CdSn4Se5, (001)-cut slab, about 15 Å thick ({100} on the underlying cubic axes), with Te for the outermost Se
functional: hybrid DFT (HSE06)
near-Fermi-level density of states (DOS, window half-width ≈ 0.2 eV): 0.238 states/eV per atom

Pt7In in Fm-3m, cubic
functional: r²SCAN+SOC
near-Fermi-level density of states (DOS, window half-width ≈ 0.4 eV): 0.930 states/eV per atom

Ti2Pt2Cu2InAl in P-4m2, Nb substituting for Ti (14-fold site), 1 in 8
functional: BEEF-vdW
near-Fermi-level density of states (DOS, window half-width ≈ 0.4 eV): 0.437 states/eV per atom

FeRh5Ga4 in P4/mmm, tetragonal
functional: hybrid DFT (HSE06)
net magnetization: 0.46 μB per atom

(100)-oriented LaRuNiAs2 surface in P4/nmm, tetragonal, 8.5 Å film
functional: DFT (r2SCAN)
nearest-neighbor distance averaged over all atoms: 2.508 Å
film thickness (nucleus to nucleus): 6.874 Å
shortest interatomic contact: 2.288 Å

Cs2MoBr6 in Fm-3m, cubic, point defect S(Br), 1 in 24
functional: DFT (r2SCAN)
length of lattice vector a: 10.83 Å
mean dopant–nearest-neighbour distance: 2.116 Å
relative variation of the volume per atom: 0.362 %

SrPt2Zn3 in P6/mmm, hexagonal, point defect La(Sr), 1 in 6
functional: hybrid DFT (HSE06)
near-Fermi-level density of states (DOS, window half-width ≈ 0.4 eV): 0.326 states/eV per atom

Bi4S5Se in C2/m, (010) surface, 4.0 Å film
functional: MS1
remark: doubtful: it includes the strain energy of another functional's geometry
surface energy σ: 0.16 J m-2

(110)-oriented SrCaPdGa surface in Amm2, orthorhombic, 10.7 Å film
functional: DFT (PBEsol)
near-Fermi-level density of states (DOS, window half-width ≈ 0.2 eV): 0.734 states/eV per atom

(11-20)-oriented RbNaTlBi surface in R3m, rhombohedral, 5.3 Å film
functional: hybrid DFT (HSE06)
E_vac − E_VBM: 2.63 eV

KTaN2 in I-42d, tetragonal, point defect V(Ta) (q = 0), 32-atom cell, from the pure elements
functional: hybrid DFT (HSE06)
remark: doubtful: it includes the strain energy of another functional's geometry
ΔE_f: 14.61 eV

Nb2VSi2 in P4/mbm, neutral Nb vacancy, 30-atom cell
functional: DFT (r2SCAN)
near-Fermi-level density of states (DOS, window half-width ≈ 0.4 eV): 0.553 states/eV per atom

Hf5Se4 in I4/m, tetragonal, point defect I(Se), 1 in 12
functional: r²SCAN+SOC
remark: doubtful: it includes the strain energy of another functional's geometry
substitution energy E_sub: 1.85 eV

Y3Tl in R-3m, In substituting for Tl, under +0.75% of biaxial strain in the (111) plane, 1 in 9
functional: DFT-LDA
remark: doubtful: it includes the strain energy of another functional's geometry
substitution energy E_sub: -0.18 eV

PbSnSSe in Cm, monoclinic
functional: PET-OMat-S (machine-learned potential)
E_f: -0.49 eV atom⁻¹

(100)-oriented Cu2O surface in Cmcm, orthorhombic, 7.4 Å film
functional: rVV10
E_vac − E_VBM: 5.52 eV
experimental value: Cu2O (Pn-3m): ionisation energy = 5.4 eV

CoNiZn2 in Fm-3m, cubic
functional: DFT (r2SCAN)
length of lattice vector a: 5.688 Å

Cr2Ti2NbN5 in I4mm, tetragonal, point defect V(Cr) (q = 0) (site 2 of 2), 50-atom cell, from the pure elements
functional: DFT (r2SCAN)
remark: not the ground state
ΔE_f: 0.99 eV

LaScNiP2 in P6_3mc, hexagonal
functional: PBEsol+DMFT
highest long-lived on-site d-electron moment in the paramagnetic (PM) phase: 0.000 μ_B
max. instantaneous d moment: 1.001 μ_B

(010)-oriented Hf2ZrCoCu2Al3 surface in Amm2, orthorhombic, 22.3 Å film
functional: hybrid DFT (HSE06)
remark: doubtful: it includes the strain energy of another functional's geometry
surface energy σ: 2.05 J m-2

TiNbCo6 in P-6m2, hexagonal, point defect Sn(Nb), 1 in 6
functional: DFT (PBEsol)
substitution energy E_sub: 1.54 eV

Cd3Zn2Te5 in I-4m2, tetragonal
functional: r²SCAN+D3(BJ)-ATM
calculated E_g^dir: 1.274 eV
experimental value: Zn0.40Cd0.60Te (alloy, F-43m): band gap = 1.84 eV (film, 4.5 K, exciton photoluminescence plus binding energy)

(110)-oriented CoPtNi2 surface in P4mm, tetragonal, 7.4 Å film
functional: EAM (force field)
surface energy σ: 2.26 J m-2

B2 NiAl in Pm-3m, Sb substituting for Al, 1 in 16
functional: DFT-LDA
near-Fermi-level density of states (DOS, window half-width ≈ 0.4 eV): 0.391 states/eV per atom